First-principles data

optB88-vdW gives InTaO4 (indium tantalum oxide) (Cmmm, no. 65) (+3% (001) biaxial strain) a calculated band gap of 2.24 eV. DFT-LDA gives TiNb6Ga intermetallic (Amm2, no. 38) a calculated band gap of 0.00 eV. TPSS gives Sr2LuPO6 (Fm-3m) (started as R-3) a volume of 11.7 Å³/atom. Experimentally, unstrained YVO4 (I41/amd) has a highest zone-centre phonon of 891 cm⁻¹ (powder, FT-Raman). r2SCAN meta-GGA gives zircon-type YVO4 (-4.5% (001) biaxial strain) (remark: without LO-TO splitting) a top optical phonon of 977 cm-1. WC gives BaSrCaFeO5 (Imm2) (remark: doubtful: the k-mesh, or the interpolation on it, may be too coarse) a largest spin moment on one atom of 2.318 μB. SCAN0 gives InAl3AsPSb2 (Cm, no. 8) a calculated band gap of 2.05 eV. GGA-PBEsol gives Ti3ZnC (titanium zinc carbide) (P6_3/mmc, no. 194) an elastic constant C33 of 183.8 GPa, an elastic constant C44 of 76.88 GPa, a Poisson's ratio (Hill average) of 0.239, a longitudinal speed of sound in a polycrystal of 6.730 km/s, a transverse speed of sound in a polycrystal of 3.942 km/s and an elastic Debye temperature of 544.5 K. In the lab, GeS2 (I-42d) shows a volume of 22.88 Å³/atom (diffraction). mBEEF gives GeS2 (P4_12_12, no. 92) a volume of 25.1 Å³/atom.